Compound; Symmetry; System; Method; Remark; Result; experimental value
Li2InGaSe4; I-42m, no. 121; -; SOGGA; -; lowest optical phonon at the zone centre (negative if imaginary) 46.15 cm⁻¹; -
SrF2; P4/nmm, no. 129; -; PBEsol; -; computed band gap 6.59 eV; -
CsNaMg2P2; P4mm, no. 99; -; HSE06; -; computed band gap 1.82 eV; -
L12 PtNi3; -; +3% [110] uniaxial strain; PBEsol; -; volume 11.8 Å³ per atom; -
ScHfPd4Si2; Amm2, no. 38; -; SevenNet-0 (machine-learned potential); -; volume 16.2 Å³ per atom; -
Se3S; C2, no. 5; C2 configuration, 50% heteroatomic pairs; rev-vdW-DF2; -; energy relative to the P1 order -3.155 meV/atom; -
PtInGa; P4/nmm, no. 129; -; PET-OMat-S (machine-learned potential); -; "elastic constant C44 21.76 GPa; Poisson's ratio (Hill average) 0.380; longitudinal speed of sound in a polycrystal 3.393 km/s; transverse speed of sound in a polycrystal 1.491 km/s; elastic Debye temperature 183.6 K"; -
Ir3AlB; R-3m, no. 166; -; r2SCAN; -; "density 14.94 g/cm³; mean distance to the nearest neighbour 2.223 Å; lattice constant a 5.471 Å; lattice constant c 15.80 Å; mean distance from the Al site to its 10 nearest neighbours 2.784 Å"; -
Co2CrGaO6; R3; +1.6% biaxial strain in the (0001) plane; PBEsol; -; magnetic moment 0.30 μB per atom; -
CrAlF6; P4/mmm, no. 123; P4/mmm configuration, 67% heteroatomic pairs; HISS; -; largest spin moment on one atom 2.550 μB; -
Sr2La2CuW2O12; R-3m, no. 166; -; PBEsol; -; formation energy -2.67 eV per atom; -
Hf2NbS5Te; Cm; -; HSE06+D3(BJ); -; computed band gap 0.00 eV; -
Sc5HfMn4; P4/mmm, no. 123; -; r2SCAN; -; bulk modulus 65 GPa; -
C10F8; P21/c, no. 14; +2.4% [010] uniaxial strain; r2SCAN+D3(BJ); -; volume 12.0 Å³ per atom; unstrained C10F8 (P21/c): volume = 11.76 Å³/atom (100 K, diffraction)
Ag6SbPTe6; R3m, no. 160; -; MACE-MPA-0 (machine-learned potential); -; volume 29.3 Å³ per atom; -
LaCo2B2; I4/mmm, no. 139; +1.5% [001] uniaxial strain; r2SCAN; -; "density of states within about 0.2 eV of the Fermi level 0.427 states/eV per atom; energy relative to the unstrained cell 1.501 meV/atom; uniaxial stress, positive in tension 2.396 GPa"; -
Mg2CuGaSe4; C2, no. 5; -; HSE06; -; volume 24.2 Å³ per atom; -
SrCaPt6Al4; P6/mmm; -; r2SCAN-L; doubtful; density of states within about 0.4 eV of the Fermi level 0.271 states/eV per atom; -
B2CSe; I-42d; on the lattice of B2CS; PBEsol; -; electron effective mass 0.30 electron masses; -
EuAgTeF; P4/nmm, no. 129; +3% [110] uniaxial strain; HSE06; -; computed band gap 1.88 eV; -
NiOBr; Pmmn; -; BEEF-vdW; -; formation energy -0.60 eV per atom; -
Ge7C; Pmm2, no. 25; +1% biaxial strain parallel to (010); OFR2; -; computed band gap 0.00 eV; -
Ru4Ni5; I4/mmm, no. 139; -; PBEsol; -; volume 11.8 Å³ per atom; -
NbPt4Se8Te2; P3m1, no. 156; at a pressure of 0.5 GPa; HSE06+D3(BJ); -; computed band gap 0.00 eV; -